DFT results

- indium monosulfide [P63/mmc]: r²SCAN calculated direct band gap 1.250 eV; vs lab value: InS (Pnnm): smallest direct gap = 2.45 eV (single crystal, 290 K, electroreflectance)
- Sr2PdZnSi6 [Cm], (010) surface, 6.6 Å thick: PBE WF 3.7 eV
- MnZn [Pm-3m], (110) surface, 10.4 Å thick: LDA density of states within about 0.2 eV of the Fermi energy 0.877 states/eV per atom, spin polarisation near the Fermi level -57.78 %, highest spin moment of any atom 3.153 μ_B
- Ti4CN3 [P4/mmm], (110) surface, 4.2 Å thick: PBEsol γ_surf 1.7 J/m^2
- YSc2InN4 [C2/m], (010) surface, 6.6 Å film: PBEsol γ_surf 2.2 J/m^2
- TiMoSe4 [P-6m2], I replacing Se (next to 3 Mo), 1 in every 16 substituted: PET-MAD-S 1.6 (machine-learned potential) (remark: doubtful: it includes the strain energy of another functional's geometry) substitution energy 1.1 eV
- thortveitite (Sc2Si2O7) [C2/m], (110) surface, 15.1 Å film: AM05 (remark: doubtful: it includes the strain energy of another functional's geometry) γ_surf 0.9 J/m^2
- Si2CGe [P-4m2], P substituting for Ge, 1 in 8: PBE density of states within about 0.4 eV of the Fermi energy 0.182 states/eV per atom